Ga₂AlBAs₄ (P3m1) (uniaxial ε_[1-100] = -4.5%, ε⊥ = 0) was studied in GFN1-xTB (tight binding) (remark: without LO-TO splitting), where its highest Γ-point phonon frequency equals 608 cm⁻¹.
Within GFN1-xTB (tight binding), SnSi₅Ge₆ (P3m1) (remark: without LO-TO splitting) is found to have a highest Γ-point phonon frequency of 347 cm⁻¹.
Within GGA-PBEsol, rock-salt ScN (Fm-3m) (-3% biaxial strain in the (001) plane) (remark: without LO-TO splitting) is found to have a highest Γ-point phonon frequency of 401 cm⁻¹. Measurements on ScN (Fm-3m) find a highest zone-centre phonon of 340.7 cm⁻¹ (film, spectroscopic ellipsometry).
Zr₂Sn₃O₁₀ (Cmmm) was studied in GGA-PBE (remark: without LO-TO splitting), where its highest Γ-point phonon frequency equals 722 cm⁻¹.
zinc-blende AlSb (under an applied pressure of 3 GPa) was studied in r2SCAN meta-GGA (remark: without LO-TO splitting), where its highest Γ-point phonon frequency equals 332 cm⁻¹. In the lab, AlSb (F-43m) at ambient pressure shows a highest zone-centre phonon of 319 cm⁻¹ (infrared reststrahlen reflectivity).
An ultrathin sheet of In₂TeSe was studied in GGA-PBE (remark: without LO-TO splitting), where its highest Γ-point phonon frequency equals 202 cm⁻¹.
Within MACE-MPA-0 (machine-learned potential), pyrochlore Lu₂Zr₂O₇ (Fd-3m) (remark: without LO-TO splitting) is found to have a highest Γ-point phonon frequency of 761 cm⁻¹.
Al₂GaNP₂ (P3m1) (under an applied pressure of 1.5 GPa) was studied in GGA-PBE (remark: without LO-TO splitting), where its highest Γ-point phonon frequency equals 677 cm⁻¹.
In₂AlP₂As (P3m1) was studied in BLYP (remark: without LO-TO splitting), where its highest Γ-point phonon frequency equals 394 cm⁻¹.
Mg₂TiSiO₆ (R3) (uniaxial ε_[0001] = +3%, ε⊥ = 0) was studied in GGA-PBE (remark: without LO-TO splitting), where its highest Γ-point phonon frequency equals 694 cm⁻¹.
Ca₂FeH₆ (Fm-3m) was studied in MACE-MPA-0 (machine-learned potential) (remark: without LO-TO splitting), where its highest Γ-point phonon frequency equals 1762 cm⁻¹.
TiGeO₄ (Pnc2) was studied in GGA-PBE (remark: without LO-TO splitting), where its highest Γ-point phonon frequency equals 768 cm⁻¹.
Within PET-OMat-S (machine-learned potential), Fe₂Co₃Ni₃ (P-4m2) (remark: without LO-TO splitting) is found to have a highest Γ-point phonon frequency of 275 cm⁻¹.
HfZrO₄ (P-4m2) (applied [001]–[110] shear of +3%) was studied in MACE-MPA-0+D3(BJ) (machine-learned potential) (remark: without LO-TO splitting), where its highest Γ-point phonon frequency equals 643 cm⁻¹.
Within MACE-MPA-0 (machine-learned potential), CoCd (P-6m2) (remark: without LO-TO splitting) is found to have a highest Γ-point phonon frequency of 199 cm⁻¹.
Within PET-OMAD-S (machine-learned potential), cubic perovskite RbBiO3 (Pm-3m) (on the lattice of CsBiO3) (remark: without LO-TO splitting) is found to have a highest Γ-point phonon frequency of 425 cm⁻¹.
Within EAM (force field), CoCuAl (Imma) (remark: without LO-TO splitting) is found to have a highest Γ-point phonon frequency of 371 cm⁻¹.
Within GFN1-xTB (tight binding), InGaP2 (P3m1) (remark: without LO-TO splitting) is found to have a highest Γ-point phonon frequency of 370 cm⁻¹. Measurements on InGaP2 (alloy, F-43m) find a highest zone-centre phonon of 372 cm⁻¹ (infrared transmission).
Rb₂SnGeI₆ (P4/mmm) was studied in PET-OMAD-S+D3(BJ) (machine-learned potential) (remark: without LO-TO splitting), where its highest Γ-point phonon frequency equals 135 cm⁻¹.
TaNbC (P3m1) was studied in PET-OMAD-S (machine-learned potential) (remark: without LO-TO splitting), where its highest Γ-point phonon frequency equals 647 cm⁻¹.
Within GGA-PBEsol, a sheet of PbBr2 (remark: without LO-TO splitting) is found to have a highest Γ-point phonon frequency of 142 cm⁻¹.
Within GGA-PBE, epsilon-Fe (remark: without LO-TO splitting) is found to have a highest Γ-point phonon frequency of 322 cm⁻¹.
TaNbBi₂ (Imm2) was studied in GGA-PBE (remark: without LO-TO splitting), where its highest Γ-point phonon frequency equals 197 cm⁻¹.
Within DFT-LDA, t-HfO₂ (+2.25% isotropic strain within the (001) plane) (remark: without LO-TO splitting) is found to have a highest Γ-point phonon frequency of 669 cm⁻¹. In the lab, unstrained HfO2 (P21/c) shows a highest zone-centre phonon of 773 cm⁻¹ (Raman scattering).
Within PBE+D4+SOC, CdZnSe2 (P-4m2) (remark: without LO-TO splitting) is found to have a highest Γ-point phonon frequency of 202 cm⁻¹.
InAlBi₂ (P3m1) was studied in SevenNet-l3i5 (machine-learned potential) (remark: without LO-TO splitting), where its highest Γ-point phonon frequency equals 191 cm⁻¹.
Within PET-OMat-S (machine-learned potential), MgHgZn₂Te₄ (P-4m2) (uniaxial [100] strain of -1.5%) (remark: without LO-TO splitting) is found to have a highest Γ-point phonon frequency of 274 cm⁻¹.
Within r2SCAN meta-GGA, AlB2-type TiB₂ (under biaxial strain of -3% in the (11-20) plane, other dimensions fixed) (remark: without LO-TO splitting) is found to have a highest Γ-point phonon frequency of 981 cm⁻¹.
CsCl-type PdAl (-1% isotropic strain within the (110) plane) was studied in MACE-MPA-0 (machine-learned potential) (remark: without LO-TO splitting), where its highest Γ-point phonon frequency equals 233 cm⁻¹.
SiGe (Pmma) (-3% isotropic strain within the (010) plane) was studied in PET-OMAD-S (machine-learned potential) (remark: without LO-TO splitting), where its highest Γ-point phonon frequency equals 510 cm⁻¹. When Si0.5Ge0.5 (diamond-type random alloy, Fd-3m) is measured, the highest zone-centre phonon is 490 cm⁻¹ (film, 300 K, Raman scattering).
Within GGA-PBEsol, CuO (P63mc) (remark: without LO-TO splitting) is found to have a highest Γ-point phonon frequency of 512 cm⁻¹. Measurements on CuO (monoclinic tenorite, C2/c) find a highest zone-centre phonon of 633.5 cm⁻¹ (powder, in situ Raman).
Within r2SCAN meta-GGA, L10 TiGa (uniaxial [001] strain of +1.2%) (remark: without LO-TO splitting) is found to have a highest Γ-point phonon frequency of 264 cm⁻¹.